Simulation summary

* Zr3S2Se4 (R3, no. 146), uniaxial strain ε = +1% along [0001]: r2SCAN+D3(BJ) average strain perpendicular to the loading direction -0.051 %
* Ag2BiGaS4 (I-4): MACE-MPA-0 (machine-learned potential) mean atomic volume 26 Å³/atom
* In2Au (Fm-3m, no. 225): PET-OMAD-S (machine-learned potential) (remark: without LO-TO splitting) highest phonon wavenumber at q = 0 (without LO–TO splitting) 116 cm^-1
* AlGaN2 (P3m1, no. 156): RPA@r2SCAN formation energy -1.1 eV per atom
* Mg2SSe (I-42d, no. 122), (001)-plane biaxial strain: -1%: PBE0 calculated electronic band gap 4.7 eV
* Ti2ZrSiO8 (Cmmm, no. 65): r2SCAN meta-GGA calculated electronic band gap 2.2 eV
* Mg2NBr (R-3m, no. 166): DFT-LDA CBM effective mass 0.19 m₀
* SnHgCuNaSSe3 (P1, no. 1): r2SCAN meta-GGA formation energy -0.5 eV per atom
* TiZr2Se4Te2 (C2/m, no. 12): r2SCAN+D3(BJ) lowest optical phonon frequency at Γ (imaginary shown as negative) 55.18 cm^-1
* Bi2SnZn (I-42d, no. 122): HSE06 hybrid DFT D(E) averaged from about 0.2 eV below to about 0.2 eV above EF 0.026 states/eV per atom
* GaAu2Mn (Fm-3m, no. 225), uniaxial strain ε = +2.4% along [110]: r2SCAN+rVV10 (remark: doubtful: the k-mesh, or the interpolation on it, may be too coarse) strain energy per atom 0.825 meV/atom, uniaxial stress σ (positive in tension) 0.132 GPa
* AlZn3Ni4 (I4/mmm, no. 139): r2SCAN meta-GGA mean atomic volume 12 Å³/atom
* iron (Fm-3m, no. 225), under 5 GPa pressure: DFT-LDA (remark: doubtful) mean atomic volume 9 Å³/atom; vs observed: Fe (Fm-3m) at ambient pressure: volume 11.58 Å³/atom (diffraction)
* InGa5Sb6 (P3m1), -1% biaxial strain in the (10-10) plane: HSE06 hybrid DFT calculated Eg^dir 0.365 eV
* Ag2CuAu3 (C2/m, no. 12): DFT (PBEsol) lowest optical phonon frequency at Γ (imaginary shown as negative) 66.65 cm^-1
* Hg6SeS5 (P1, no. 1): r2SCAN+D3(BJ) mean atomic volume 25 Å³/atom